## TiO2(B) (C2/m), (001) surface, 12.5 Å film
GGA-PBEsol results
γ_surf: 0.56 J m⁻²
experiment: TiO2 (rutile, P42/mnm): mean surface energy = 2.2 J/m² (calorimetry)

## MgCdGe2As4 (I-4)
r2SCAN meta-GGA results
heat of formation: -0.26 eV atom⁻¹

## ZrTiSi2 (Pmn21), Hf substituting for Ti, 1 in 8
GGA-PBE results
substitutional energy: -0.03 eV

## monoclinic SnTiHf2Y4O14 (C2/m)
GGA-PBEsol results
direction-averaged hole mass m_h (harmonic mean): 1.066 m_e
formation energy referenced to the R-3m phases of Y4Ti3SnO14 and Y4Hf3SnO14: 1.564 meV/atom

## NbNiAl2 (I-4m2), (100) surface, 3.8 Å film
GGA-PBEsol results
remark: doubtful: it includes the strain energy of another functional's geometry
γ_surf: 1.91 J m⁻²

## rhombohedral Ag4Sb4Se7S (R3m)
GGA-PBEsol results
lattice constant a: 8.104 Å
c-axis length: 18.98 Å
volumetric mass density: 6.937 g/cm³
average nearest-neighbour interatomic distance: 2.780 Å
average distance d_avg from Ag to the 6 nearest atoms: 2.785 Å

## InAl3O6 (R3), neutral In vacancy, 40-atom cell, from the pure elements
r2SCAN meta-GGA results
ΔE_f: 8.29 eV

## monoclinic InBiSe3 (P2_1/m), free-standing 2D crystal, 2 layers
PBE+D3 results
energy of cleavage: 0.35 J m⁻²

## orthorhombic Al2NiO4 (Fddd)
r2SCAN meta-GGA results
maximum atom-resolved spin moment: 1.583 μ_B

## orthorhombic AlGa3As3Sb (Pmm2)
GFN1-xTB (tight binding) results
arithmetic mean of the Voigt and Reuss shear moduli: 26.74 GPa
E_VRH: 69.63 GPa

## orthorhombic InCuAu (Cmcm)
GGA-PBE results
lattice constant a: 3.261 Å
b: 14.35 Å
c-axis length: 4.517 Å
volumetric mass density: 11.80 g/cm³
average nearest-neighbour interatomic distance: 2.765 Å
shortest interatomic contact: 2.755 Å

## LaSbTe (P4/nmm)
DFT-LDA results
remark: doubtful: it includes the strain energy of another functional's geometry
heat of formation: -1.31 eV atom⁻¹

## rhombohedral NbCuO3 (R-3c)
GGA-PBEsol results
lattice constant a: 5.148 Å
c-axis length: 14.26 Å

## trigonal CrNaS2 (P-3m1)
GGA-PBEsol results
mean atomic volume: 17.5 Å^3/atom
experiment: CrNaS2 (R-3m): volume = 17.77 Å³/atom (300 K, diffraction)

## orthorhombic CuCsO2 (Cmcm), substitutional zinc impurity at the copper site (ZnCu), 25% Zn
GGA-PBEsol results
net magnetic moment of the simulation cell (spin only): 1 μ_B
maximum atom-resolved spin moment: 0.198 μ_B

## monoclinic AlGa3In2Sb5As (Cm)
r2SCAN meta-GGA results
formation energy referenced to the Cm phases of In2Ga3AlAs6 and In2Ga3AlSb6: 20.41 meV/atom

## orthorhombic ordered AlP0.25As0.75 (Pmm2), neutral phosphorus monovacancy (VP), 32-atom cell, from the pure elements
r2SCAN meta-GGA results
remark: doubtful: it includes the strain energy of another functional's geometry
ΔE_f: 4.96 eV

## Ca2PbO4 (Pbam), (010) surface, 9.9 Å film
HSE06@PBE results
E_vac − E_CBM: 3.51 eV

## monoclinic Ga2In2SSe3 (Cm), free-standing 2D crystal, 2 layers
r2SCAN meta-GGA results
remark: doubtful
VBM depth below vacuum: 6.23 eV

## rhombohedral SnSb2S2Te2 (R3m), free-standing 2D crystal, 1 layer
r2SCAN+rVV10 results
remark: doubtful
E_vac − E_CBM: 4.79 eV

## cubic GaK2CsCl6 (Fm-3m)
PBE+D4 results
remark: doubtful: it includes the strain energy of another functional's geometry
heat of formation: -1.63 eV atom⁻¹

## orthorhombic VTiO4 (Cmmm), (010)-oriented surface, 9.9 Å film
GGA-PBEsol results
remark: doubtful: it includes the strain energy of another functional's geometry
γ_surf: 0.63 J m⁻²

## orthorhombic SnSi2Ge3 (Pmn2_1), (100)-oriented surface, 8.1 Å film, hydrogen-capped
r2SCAN meta-GGA results
slab thickness between the outermost non-H nuclei: 6.419 Å
closest contact distance among atoms other than hydrogen: 2.385 Å

## monoclinic NbTaAsP (Pc)
r2SCAN meta-GGA results
mean atomic volume: 16.7 Å^3/atom

## InGa3Se2S2 (P3m1), Pb substituting for In, 1 in 4
PBE+D3(BJ) results
lattice constant a: 3.772 Å
c-axis length: 16.03 Å
average nearest-neighbor distance at the 4-coordinate dopant site: 2.701 Å
atomic volume change ΔΩ/Ω_0: 1.210 %

## YCoNi3B (C222)
GGA-PBEsol results
volumetric mass density: 7.789 g/cm³
average nearest-neighbour interatomic distance: 2.215 Å
lattice constant a: 4.905 Å
b: 8.496 Å
c-axis length: 6.850 Å
average distance d_avg from Ni to the 2 nearest atoms: 2.160 Å

## rhombohedral BiLiO3 (R-3c), (11-20)-oriented surface, 8.1 Å film
GGA-PBE results
E_vac − E_CBM: 7.15 eV

## Cd2HgSTe2 (Imm2), (010) surface, 4.5 Å film
SCAN results
E_vac − E_CBM: 3.78 eV

## cubic Ag (Fm-3m), (001)-oriented surface, 12.2 Å film
LDA (VWN) results
density of states N(E) averaged over approximately E_F ± 0.2 eV: 0.276 states/eV per atom

## In3GaP4 (P-43m)
r2SCAN meta-GGA results
mean atomic volume: 24.3 Å^3/atom

## InBi (P4/nmm), Ge substituting for In, 6.25% Ge
GGA-PBEsol results
density of states N(E) averaged over approximately E_F ± 0.4 eV: 0.362 states/eV per atom

## trigonal ordered SnS0.5Se1.5 (P-3m1), substitutional niobium impurity at the tin site (NbSn) (next to 6 Se), 25% Nb
r2SCAN+D3(BJ) results
remark: doubtful: the moment doesn't fit the electron count, so bands are partly filled on this k-mesh
net magnetic moment of the simulation cell (spin only): 0.656 μ_B
maximum atom-resolved spin moment: 0.544 μ_B